Calculated properties

[DFT-LDA] MgCdZnO3 [Cm, monoclinic]: theoretical largest energy gap near the Fermi level = 0.660 eV, theoretical occupied-unoccupied gap = 0.660 eV
[PET-OMAD-S (machine-learned potential)] PbCdSSe [R3m], (11-20) surface, 4.1 Å film: specific surface energy = 0.23 J/m^2
[DFT (PBEsol)] LiCo2 [P63/mmc, hexagonal]: ΔE_f = 0.21 eV per atom
[MACE-MPA-0 (machine-learned potential)] Pb3S2Se [P-3m1, trigonal]: modulus of rigidity (Hill average) = 23.51 GPa, polycrystalline Young's modulus (Hill) = 60.52 GPa, elastic stiffness constant C11 = 76.80 GPa, elastic stiffness constant C12 = 27.72 GPa, elastic stiffness constant C13 = 37.37 GPa, elastic stiffness constant C33 = 68.30 GPa
[DFT (PBE)] Hf2ZrVN4 [Cmmm, orthorhombic]: net magnetic moment μ = 0.14 μB/atom
[DFT-LDA] CdSn5O6 [Pmm2, orthorhombic], two-dimensional (2D) nanosheet, 1 ML (remark: doubtful): ionisation energy = 4.79 eV
[MACE-MPA-0 (machine-learned potential)] InAlO3(100) surface [C2/m, monoclinic], slab thickness = 6.3 Å: specific surface energy = 0.39 J/m^2
[DFT (PBE)] cubic SrTiO3, In_{Ti} center, 1/8 substitution: theoretical largest energy gap near the Fermi level = 1.911 eV, theoretical occupied-unoccupied gap = 0.000 eV [lab value: undoped SrTiO3 (perovskite, Pm-3m): band gap 3.3 eV]
[DFT (PBE)] Li4CdP2(11-20) surface [R-3m, rhombohedral], slab thickness = 4.4 Å: specific surface energy = 0.45 J/m^2
[DFT (PBEsol)] L12-ordered Fe3Pt, Mn_{Fe} center, 8.33% Mn substitution: unit-cell edge length a = 3.677 Å, mean distance between the dopant and its 12 nearest neighbours = 2.615 Å, relative change in volume per atom = 0.779 %
[SCAN] In2PAs [P-4m2], neutral In vacancy, 32-atom cell, from the pure elements (remark: doubtful: it includes the strain energy of another functional's geometry): formation energy E_f = 3.75 eV
[DFT (PBE)] Au3AgIn [P3m1, trigonal]: unit-cell edge length a = 4.600 Å, unit-cell parameter c = 5.743 Å, crystal density = 12.84 g/cm3, mean NN distance = 2.786 Å, closest atom–atom distance = 2.767 Å
[PBE+D3(BJ)] ordered Sb2Se1.5Te1.5 [P1, triclinic], V_{Sb}^{×} center (site 3 of 4), 30 atoms/cell: average outward breathing displacement of the defect's nearest neighbours = -0.026 Å, displacement d_max of the most displaced host atom = 0.229 Å
[DFT (PBEsol)] InGaAlSbAs2 [C2, monoclinic]: InGaAlSb3–InGaAlAs3 mixing energy (Imm2 endmembers as reference) = 10.80 meV atom⁻¹
[DFT-LDA] pentlandite Co9S8, Mn_{Co} center (6-fold site), 1/18 substitution: density of electronic states g(E) within roughly 0.4 eV on either side of the Fermi level = 0.597 states/eV per atom
[PET-MAD-S 1.6+D3(BJ) (machine-learned potential)] In6AlGaP2Sb6 [Imm2]: modulus of rigidity (Hill average) = 22.95 GPa, polycrystalline Young's modulus (Hill) = 59.77 GPa, highest zone-center phonon frequency of the computed cell = 323.4 cm⁻¹, In3GaPSb3–In3AlPSb3 mixing energy (Amm2 endmembers as reference) = 0.454 meV atom⁻¹, Hill-averaged Poisson ratio = 0.302, theoretical Vickers hardness (H_v, empirical model) = 3.466 GPa
[mBJ] ordered MgS0.25Se0.75 [R3m, rhombohedral], V_{Mg}^{×} center (site 2 of 4), 32 atoms/cell: net magnetic moment of the simulation cell (spin only) = 2 μ_B, max. atomic spin moment m_s = 0.448 μ_B
[DFT (PBEsol)] diamond cubic Si(001) surface, hydrogen-terminated film, 21.7 Å thick: ionisation energy = 4.76 eV
[r2SCAN+rVV10] ordered Zr0.5Ti0.5NI [Pmm2, orthorhombic], two-dimensional (2D) nanosheet, 1 ML (remark: doubtful): ionisation energy = 5.79 eV
[DFT-LDA] Fe3CoPtNi(11-20) surface [P3m1, trigonal], slab thickness = 4.0 Å (remark: doubtful): spin polarisation near the Fermi level = -63.42 %
[DFT (PBEsol)] Pt2Mo-type VNi2(001) surface [Immm, orthorhombic], slab thickness = 11.3 Å: density of electronic states g(E) within roughly 0.2 eV on either side of the Fermi level = 1.208 states/eV per atom
[r2SCAN meta-GGA] Li5NCl2 [R-3m, rhombohedral], C_{N} center, 1/4 substitution (remark: doubtful): energy of substitution = 3.92 eV
[r2SCAN meta-GGA] ZnAl2O4 spinel [Fd-3m], Sn substituting for Al, 1 in 8 (remark: doubtful): energy of substitution = 7.15 eV
[HSE06@PBE] CdGa2O4 [R3m, rhombohedral]: theoretical band gap = 3.05 eV [lab value: CdGa2O4 (Fd-3m): band gap 3.5 eV (powder, diffuse reflectance)]